How well do first-principles methods describe C14H10CdN6S2 (P-1)?

Volume
- measured: 12.09 Å³/atom (294 K, diffraction)
- calculated, r2SCAN+rVV10: 11.44 Å³/atom